Calculated properties

Within PBEsol, SrRuO3 (P21/m) is found to have a V/N of 12.3 Å³ per atom. As measured, SrRuO3 (Pnma) has a volume of 12.08 Å³/atom (diffraction).
MnTaNb (P3m1) was studied in MS1, where its V/N equals 15.4 Å³ per atom.